r2SCAN gives EuAg$_{2}$Zn$_{2}$ intermetallic (space group I4/mmm, #139) a volume of 20.6 Å³ per atom.
r2SCAN predicts that Ta$_{2}$Sn intermetallic (space group I4/mmm, #139) has a volume of 19.0 Å³ per atom.
r2SCAN predicts that tin sulfide (SnS$_{2}$) (space group Fd$\bar{3}$m, #227) has a volume of 23.7 Å³ per atom.
PET-OMat-S (machine-learned potential) predicts that tungsten titanium silicide (WTiSi$_{4}$) (space group P4/nmm, #129) has a volume of 14.0 Å³ per atom.
PBEsol gives CaTiCu2Ge (space group I-4m2) a volume of 17.1 Å³ per atom.
LDA predicts that RbMgAgTe2 (space group I-4m2) has a volume of 29.2 Å³ per atom.
HSE06 predicts that YZr$_{2}$Rh intermetallic (space group P4mm, #99) (remark: doubtful: it relaxed to a cell whose proportions differ from the given one's by over 8%) has a volume of 22.7 Å³ per atom.
HSE06 predicts that ordered Mg$_{0.2}$Hg$_{0.2}$Zn$_{0.6}$Se (space group R3m, #160) has a volume of 25.0 Å³ per atom.
PET-OMAD-S (machine-learned potential) predicts that MgAgAs-type LuNiSb (under an applied pressure of 8 GPa) has a volume of 18.5 Å³ per atom. Experimentally, LuNiSb (F-43m) at ambient pressure has a volume of 20.04 Å³/atom (diffraction).
r2SCAN gives GaAlIn2NAs3 (space group Pmm2) a volume of 22.0 Å³ per atom.
PBEsol gives GeSi$_{5}$ (space group Imm2, #44) (+3% axial strain in the [001] direction) a volume of 20.7 Å³ per atom.
MACE-MPA-0 (machine-learned potential) predicts that cesium silver iodide (Cs$_{4}$AgI$_{3}$) (space group Cmmm, #65) (under an applied pressure of 8 GPa) has a volume of 38.9 Å³ per atom.
r2SCAN predicts that SrMo$_{2}$SiGeC (space group P4mm, #99) has a volume of 16.9 Å³ per atom.
LDA predicts that lithium nickel silicide (Li$_{2}$Ni$_{3}$Si) (space group R$\bar{3}$m, #166) has a volume of 11.6 Å³ per atom.
PET-OMAD-S (machine-learned potential) predicts that ordered In$_{0.5}$Al$_{0.5}$Zn (space group P4/mmm, #123) has a volume of 17.6 Å³ per atom.
r²SCAN+D3(BJ)-ATM+SOC gives TaPt (space group Pmma) a volume of 16.1 Å³ per atom.
r²SCAN+rVV10 gives AuSCl (space group P$\bar{1}$, #2) a volume of 23.5 Å³ per atom.
BEEF-vdW gives AsSe$_{5}$F (space group P1, #1) (remark: doubtful: it relaxed to a cell whose proportions differ from the given one's by over 8%) a volume of 31.7 Å³ per atom.
BEEF-vdW predicts that sodium lead antimonide (NaPbSb) (space group F$\bar{4}$3m, #216) has a volume of 36.1 Å³ per atom.
N12 gives MgTiGa$_{6}$ intermetallic (space group P4/mmm, #123) a volume of 16.0 Å³ per atom.
r2SCAN gives ordered AlP$_{0.8}$Sb$_{0.2}$ (space group R3m, #160) a volume of 22.1 Å³ per atom.
r2SCAN predicts that rhombohedral AgBa2N (space group R3m) has a volume of 29.0 Å³ per atom.
PBEsol gives ordered CaSe$_{0.125}$S$_{0.125}$Te$_{0.75}$ (space group Pmm2, #25) a volume of 36.0 Å³ per atom.
MS2 predicts that Ti$_{2}$TaCu$_{6}$ intermetallic (space group P6/mmm, #191) has a volume of 13.1 Å³ per atom.
r2SCAN gives HfTa (space group Fd-3m) a volume of 19.8 Å³ per atom.
PBEsol predicts that ordered TiTa$_{0.5}$Nb$_{0.5}$Cu$_{4}$ (space group C2/m, #12) (+1% biaxial strain parallel to (010)) has a volume of 13.2 Å³ per atom.
PBEsol gives LaY3Pd4O10 (space group Pm) (-1.2% biaxial strain in the (001) plane) a volume of 12.4 Å³ per atom.
HSE06 predicts that calcium molybdenum oxide (Ca$_{2}$MoO$_{5}$) (space group C2, #5) (under an applied pressure of 3 GPa) has a volume of 14.6 Å³ per atom.
PET-OMAD-S (machine-learned potential) gives lead tin sulfide (Pb$_{4}$SnS$_{5}$) (space group I4/mmm, #139) a volume of 25.3 Å³ per atom.
r²SCAN+D3(BJ) gives HfZrS2Te2 (space group Cm) (+2% biaxial strain in the (100) plane) a volume of 27.9 Å³ per atom.
HSE03 predicts that Zr3GaC (space group Pm-3m) has a volume of 18.1 Å³ per atom.
MACE-MPA-0+D3(BJ) (machine-learned potential) gives calcium magnesium selenide (CaMg$_{2}$Se$_{3}$) (space group P$\bar{3}$m1, #164) a volume of 21.6 Å³ per atom.